DFT results

Q: What does HSE06@PBE give for Al2Ga2InYP6 (Cm) ((010) biaxial strain, ε∥ = -2.4%, ε⊥ = 0)?
A: The theoretical lowest direct band-gap energy E_dir is 2.026 eV.

Task: estimate the PBE0 result for AlInAsSb (R3m) (biaxial ε∥ = -3.6%, (0001) plane).
Answer: theoretical lowest direct band-gap energy E_dir 1.218 eV

Q: What does PBE give for Ta3Mo2CrN6 (tantalum molybdenum chromium nitride) (P3m1) (biaxial ε∥ = +0.5%, (0001) plane)?
A: The density of states within about 0.4 eV of the Fermi energy is 0.444 states/eV per atom.

Task: estimate the PBE result for PdNiSi2 (palladium nickel silicide) (Pmc21).
Answer: density of states within about 0.2 eV of the Fermi energy 0.260 states/eV per atom

Task: estimate the LDA result for α-Ti3C2Si (biaxial ε∥ = +1.6%, (0001) plane).
Answer: density of states within about 0.4 eV of the Fermi energy 0.296 states/eV per atom, strain energy 7.777 meV per atom and mean biaxial stress (tension positive) 6.724 GPa

Task: estimate the r2SCAN result for Ba2H3NO6 (P-62m) (remark: doubtful).
Answer: electron band mass 3.60 mₑ

Task: estimate the MACE-MPA-0 (machine-learned potential) result for BaPb2Sn3O9 (barium lead tin oxide) (P4/mmm).
Answer: lowest q = 0 optical phonon frequency ν_opt (minus sign if imaginary) -104.1 1/cm

Q: What does PBEsol give for SnSiGe2 (P-4m2) (+1.2% uniaxial strain along [001])?
A: The lowest q = 0 optical phonon frequency ν_opt (minus sign if imaginary) is 43.36 1/cm.

Q: What does SevenNet-0 (machine-learned potential) give for ZnGeAs2 (R3m)?
A: The Hill-averaged shear modulus GH is 10.16 GPa, the Young's modulus (Voigt–Reuss–Hill average) is 28.59 GPa, the total-energy difference E − E_I-42d is 36.15 meV per atom, the Poisson's ratio (Hill) is 0.407, the longitudinal wave speed cL in a polycrystal is 3.589 km/s and the transverse sound velocity vt of the polycrystalline aggregate is 1.421 km/s.
Experimentally, ZnGeAs2 (I-42d) has a transverse speed of sound of 2.73 km/s.

Task: estimate the PET-MAD-S 1.6 (machine-learned potential) result for Al6GaSbAs6 (Cm).
Answer: lowest q = 0 optical phonon frequency ν_opt (minus sign if imaginary) 60.37 1/cm

Q: What does PBEsol give for HfZrN2 (hafnium zirconium nitride) (P4/nmm)?
A: The unit-cell edge length a is 3.200 Å, the unit cell dimension c is 9.037 Å, the density ρ is 10.69 g/cc, the average nearest-neighbor distance ⟨dNN⟩ is 2.234 Å, the distance from zirconium to the closest atom in its first coordination shell is 2.263 Å and the distance from Zr to its farthest first-shell neighbor is 2.301 Å.

Q: What does PBEsol give for Ag3Sb (silver antimonide) (Pmm2) (+2% [001] uniaxial strain, lateral dimensions fixed)?
A: The density of states within about 0.2 eV of the Fermi energy is 0.284 states/eV per atom, the Fermi velocity averaged over the Fermi surface is 9.362 10⁵ m/s, the strain energy is 2.746 meV per atom and the uniaxial stress σ (positive in tension) is 2.310 GPa.

Q: What does MACE-MPA-0 (machine-learned potential) give for HgCaGeSe3 (P-6)?
A: The Hill-averaged shear modulus GH is 3.14 GPa, the Young's modulus (Voigt–Reuss–Hill average) is 8.96 GPa, the single-crystal elastic constant C11 is 27.06 GPa, the single-crystal elastic constant C12 is 25.41 GPa, the single-crystal elastic constant C13 is 13.15 GPa and the single-crystal elastic constant C33 is 33.29 GPa.

Task: estimate the HSE06 result for stishovite (silicon dioxide) (P42/mnm) (external pressure of 9 GPa).
Answer: theoretical band gap 7.96 eV
In the lab, SiO2 (P42/mnm) at ambient pressure shows an optical gap of 8.75 eV (single crystal, 290 K, optical absorption threshold).

Q: What does PET-OMAD-S (machine-learned potential) give for AuZn2InSe4 (I-42m)?
A: The E_f is -0.45 eV atom⁻¹.

Q: What does PBEsol give for HfCoPt2Si4 (hafnium cobalt platinum silicide) (Pm) (lattice parameters set to HfCoNi2Si4 values)?
A: The density of states within about 0.2 eV of the Fermi energy is 0.393 states/eV per atom.